## BiSbO3 in R-3
hybrid DFT (HSE06) results
theoretical band-gap energy: 3.10 eV

## RuLa4SeS2 in P2/m
hybrid DFT (HSE06) results
theoretical band-gap energy: 0.00 eV

## C9H8BrIOSe in P21
hybrid DFT (HSE06) results
theoretical band-gap energy: 3.46 eV

## Cu2FeV3P6O24 in P1
r2SCAN+U results
theoretical band-gap energy: 0.00 eV

## ZrCs2I4Cl2 in C2/m
r2SCAN+rVV10 results
theoretical band-gap energy: 2.29 eV

## Sr2MgB2O6 in R-3m
hybrid DFT (HSE06) results
theoretical band-gap energy: 6.19 eV
measured: Sr2MgB2O6 (C2/m): optical gap = 7.21 eV (single crystal, UV cut-off edge in transmission)

## Rb2Cd3(SO4)3(OH)2·2H2O in Cmc21
hybrid DFT (HSE06) results
theoretical band-gap energy: 5.22 eV

## MoW3 in P2/m
DFT (r2SCAN) results
theoretical band-gap energy: 0.00 eV

## SrHfB2O6 in R-3
hybrid DFT (HSE06) results
theoretical band-gap energy: 7.09 eV

## ErIr2Si2 in I4/mmm
DFT (r2SCAN) results
remark: 4f levels left out
theoretical band-gap energy: 0.00 eV

## Er2O2S in P-3m1
hybrid DFT (HSE06) results
remark: 4f levels left out
theoretical band-gap energy: 4.15 eV

## LiPr2RuO6 in P21/c
hybrid DFT (HSE06) results
remark: 4f levels left out
theoretical band-gap energy: 2.56 eV